Benchmark for ZnAu2F8 (P21/c)

### Volume
| source | value | notes |
|---|---|---|
| r2SCAN | 14.01 Å³/atom | calculated |
| r2SCAN+rVV10 | 13.37 Å³/atom | calculated |
| experiment | 14.07 Å³/atom | diffraction |